formula, space group, case, experiment, functional, work function φ [eV]
V5Si3, I4/mcm, (101) surface, -, r2SCAN, 4.3
(112)-oriented Mo2V2TaC3 surface, #139, -, -, PBEsol, 3.8
Au (gold), -, (110) slab, "work function 5.37 eV (fcc, (110) face)", r2SCAN, 5.0
(001)-oriented VNbAsP surface, #11, -, -, r2SCAN, 5.0
(11-20)-oriented Mo3VMgN6 surface, #182, -, -, PBEsol, 3.9
(110)-oriented Ir3Fe surface, #139, -, -, r2SCAN, 4.7
FeGe2 (iron digermanide), #140, (101) slab, -, r2SCAN, 4.5
(010)-oriented Ti2PdO6 surface, #65, -, -, r2SCAN, 7.1
(111)-oriented L12 CuNi3 surface, -, -, -, r2SCAN, 5.0
(310)-oriented Fe4NbSi2 surface, #136, -, -, r2SCAN, 4.3
(001)-oriented Cr3Hf3Si3H2 surface, #59, -, -, r2SCAN, 3.6
(11-20)-oriented Mn3VNb2 surface, #166, -, -, r2SCAN, 4.2